DFT results

At the DFT-PBEsol level, NiHf6Sb2 (P-62m, #189) ((0001)-plane biaxial strain: +0.5%) shows an out-of-plane strain normal to (0001) of -0.461 %.
According to RPBE, AgNa3S2 (Ibam, #72) ((001)-plane biaxial strain: +1%) (remark: doubtful) has a hole eff. mass (directional harmonic avg.) of 1.488 mₑ.
At the PBE0@PBE level, M-type TaLuO4 shows a calculated band gap of 6.64 eV.
According to rev-vdW-DF2, a sheet of GeSSe (remark: doubtful) has an E_vac − E_VBM of 6.33 eV.
According to GW (G0W0 from PBE), wurtzite BeSe ((0001) in-plane biaxial strain of +3%, no out-of-plane cell relaxation) has a calculated band gap of 4.54 eV. As measured, unstrained BeSe (F-43m) has a band gap of 4.2 eV.
According to DFT-r2SCAN, TiHf3N4 (Cmmm, #65) ((100)-plane biaxial strain: +1%) has a mean density of states in a window of roughly ±0.2 eV centred on EF of 0.354 states/eV per atom, a strain energy Es of 3.599 meV atom⁻¹ and an average in-plane stress (tensile positive) of 5.446 GPa.
At the AM05 level, Al4GaP5 (I-4m2, #119) ((001)-plane biaxial strain: +1%) shows a cell volume per atom of 20.8 Å3/atom.
According to optB88-vdW, Sn2S3Se (P3m1, #156) has a calculated band gap of 0.60 eV.
According to DFT-PBE, orthorhombic MoB has a cell volume per atom of 10.4 Å3/atom. When MoB (I41/amd) is measured, the volume is 10.23 Å³/atom (diffraction).
At the DFT-r2SCAN level, VLuS4 (I4_1/amd, #141) (-3% [110] uniaxial strain, lateral dimensions fixed) shows a mean nearest-neighbour distance of 2.218 Å, a shortest Lu–neighbor distance in the first coordination shell of 2.709 Å and a longest Lu bond length in the first coordination shell of 2.826 Å.
At the Stillinger-Weber (force field) level, Hg2SSe (P3m1, #156) shows a cell volume per atom of 26.6 Å3/atom.
According to PBE+D3(BJ), WMoS4 (Pmma) (at 3 GPa) has a calculated band gap of 0.57 eV. When WMoS4 (alloy, P63/mmc) at ambient pressure is measured, the band gap is 1.4 eV (photoluminescence at ambient conditions).